When Cu2CdSnSe4 in Aem2, #39 is calculated with DFT (PBEsol), the formation energy is -0.28 eV/atom.
We ran r2SCAN meta-GGA on MgMnCu4Cd2 in P4/mmm, #123 and found that its formation energy is 0.00 eV/atom.
When C14H16Cl2N2O6 in P-1, #2 (under an applied pressure of 1 GPa) is calculated with r2SCAN+rVV10, the calculated VBM–CBM gap is 1.60 eV.
We ran DFT (PBEsol) on Ba2BiTaO6 in R-3 and found that its formation energy is -2.66 eV/atom.
We ran DFT (PBEsol) on SrScAg2Ga2 in P-3m1 and found that its min. optical phonon freq. at Γ (imag. as negative) is 74.07 1/cm.
When C12H24MnN6O2S4 in P21/c, #14 is calculated with r2SCAN+D3(BJ), the min. optical phonon freq. at Γ (imag. as negative) is 40.66 1/cm.
We ran DFT (PBEsol) on ScCu5 in F-43m and found that its VRH Poisson's ratio is 0.345, its longitudinal wave velocity of the polycrystalline aggregate is 5.135 km s⁻¹, its polycrystalline shear wave velocity is 2.497 km s⁻¹ and its Debye temperature (elastic) is 355.4 K.
When Bi2Te2ICl in P3m1 is calculated with DFT-LDA (remark: doubtful: it includes the strain energy of another functional's geometry), the formation energy is -0.62 eV/atom.
We ran HSE06 hybrid DFT on Ag2AuSb4 in C2/m, #12 (ε_biax = -1% in the (001) plane) and found that its calculated VBM–CBM gap is 0.00 eV.
When HfCrAl6 in P4/mmm, #123 is calculated with r2SCAN meta-GGA (remark: doubtful), the V/N is 15.8 A^3/atom.
When Nb2RuCo3 in R-3m, #166 (+3% equibiaxial strain in (0001), other strain components zero) is calculated with SCAN, the calculated VBM–CBM gap is 0.00 eV.
We ran DFT (PBEsol) on Fe3Mn2Ni in C2/m, #12 (under an applied pressure of 9 GPa) and found that its net magnetic moment μ is 0.07 μB/atom.
In the lab, MnO2 (P42/mnm) shows an ordered moment of 2.34 μB (for Mn). When beta-MnO2 is calculated with r2SCAN+SOC, the maximum atom-resolved spin moment is 2.682 μB and the maximum absolute local orbital moment is 0.017 μB.
We ran r2SCAN+D3(BJ) on CS2 in Pbcn and found that its V/N is 26.3 A^3/atom.
When LT-TiPtGe (+1.2% [001]/[110] shear strain) is calculated with SCAN+rVV10 (remark: doubtful), the me* is 0.57 m0.
When Tl2PdF3Br in Amm2 (+4.5% shear strain between [001] and [100]) is calculated with GLLB-SC (remark: doubtful: the differences between the cells may be largely numerical noise or rounding), the me* is 1.47 m0.